{"compound": "CsYS2", "space_group": "P63/mmc", "method": "DFT (r2SCAN)", "cell volume per atom [A^3/atom]": 29.1}
{"compound": "C8H7BrO2", "space_group": "P-1", "system": "+1% biaxial strain in the (001) plane", "method": "r²SCAN+D3(BJ)", "cell volume per atom [A^3/atom]": 10.5, "experiment": "unstrained C8H7BrO2 (P-1): volume = 10.70 Å³/atom (173 K, diffraction)"}
{"compound": "C5FeO5", "space_group": "C2/c", "method": "rVV10", "cell volume per atom [A^3/atom]": 15.2, "experiment": "volume = 16.01 Å³/atom (diffraction)"}
{"compound": "Lu₂SSe₂", "space_group": "C2", "method": "hybrid DFT (HSE06)", "cell volume per atom [A^3/atom]": 26.7}
{"compound": "calcium hydride", "space_group": "Fm-3m", "system": "biaxially strained by +0.5% in the (001) plane", "method": "DFT (PBEsol)", "cell volume per atom [A^3/atom]": 13.0, "experiment": "unstrained CaH2 (Pnma): volume = 12.23 Å³/atom (293 K, diffraction)"}
{"compound": "Cu₅AgNi₂", "space_group": "Pmm2", "system": "-2% uniaxial deformation along [100]", "method": "PET-OMat-S (machine-learned potential)", "cell volume per atom [A^3/atom]": 12.2}
{"compound": "B₄NP₂As", "space_group": "P3m1", "system": "2.5 GPa", "method": "TPSS", "cell volume per atom [A^3/atom]": 10.7}
{"compound": "Pt₅Pd", "space_group": "C2/m", "method": "DFT (PBEsol)", "cell volume per atom [A^3/atom]": 14.9}
{"compound": "Ag₂KCs₃As₂", "space_group": "Pm", "method": "PET-MAD-S 1.6+D3(BJ) (machine-learned potential)", "cell volume per atom [A^3/atom]": 34.1}
{"compound": "FeCuBr₂I₂", "space_group": "C2", "method": "DFT (PBEsol)", "cell volume per atom [A^3/atom]": 31.5}
{"compound": "InCs₂Cl₅", "space_group": "P4/mmm", "system": "-1% uniaxial deformation along [100]", "method": "DFT (PBEsol)", "cell volume per atom [A^3/atom]": 34.5}
{"compound": "MgAg₂Sr₂O₂Se₂", "space_group": "I4/mmm", "method": "PET-OMat-S (machine-learned potential)", "cell volume per atom [A^3/atom]": 18.9}
{"compound": "body-centered tetragonal tin", "space_group": "I4/mmm", "method": "PET-OMat-S (machine-learned potential)", "cell volume per atom [A^3/atom]": 27.8, "experiment": "volume = 29.51 Å³/atom (diffraction)"}
{"compound": "CuNiLaSi₂", "space_group": "P4/nmm", "system": "biaxially strained by +0.5% in the (001) plane", "method": "DFT (PBEsol)", "cell volume per atom [A^3/atom]": 16.2}
{"compound": "Zn₄Pb₃S₅Se₂", "space_group": "R3m", "method": "MACE-MPA-0 (machine-learned potential)", "cell volume per atom [A^3/atom]": 26.4}
{"compound": "Co₅RuMoW", "space_group": "Amm2", "method": "DFT (r2SCAN)", "cell volume per atom [A^3/atom]": 11.7}
{"compound": "Ge6Si3C", "space_group": "R3m", "system": "+2.4% biaxial strain in the (0001) plane", "method": "DFT (r2SCAN)", "cell volume per atom [A^3/atom]": 20.6}
{"compound": "PtSnTiS₆", "space_group": "R3", "method": "rev-vdW-DF2", "cell volume per atom [A^3/atom]": 20.7}
{"compound": "Si₂Te₅", "space_group": "C2/m", "method": "WC", "remark": "doubtful: it relaxed to a cell whose proportions differ from the given one's by over 8%", "cell volume per atom [A^3/atom]": 29.3}
{"compound": "AlNb₂HfC₂", "space_group": "P6₃/mmc", "method": "PET-OMAD-S (machine-learned potential)", "cell volume per atom [A^3/atom]": 13.7}
{"compound": "tetrafluorobenzene", "space_group": "P2₁/c", "method": "vdW-DF3-opt2", "cell volume per atom [A^3/atom]": 10.8, "experiment": "volume = 11.81 Å³/atom (173 K, diffraction)"}
{"compound": "CsCl-type InRh", "space_group": "Pm-3m", "method": "r²SCAN+rVV10", "cell volume per atom [A^3/atom]": 16.4, "experiment": "volume = 16.32 Å³/atom (diffraction)"}
{"compound": "ZnMg₂CdS₄", "space_group": "P3m1", "system": "P3m1 ordering, 40% unlike pairs", "method": "SevenNet-l3i5 (machine-learned potential)", "cell volume per atom [A^3/atom]": 23.1}
{"compound": "VNbCu₂O₆", "space_group": "R3", "system": "-1.5% uniaxial deformation along [0001]", "method": "DFT (PBEsol)", "cell volume per atom [A^3/atom]": 10.3}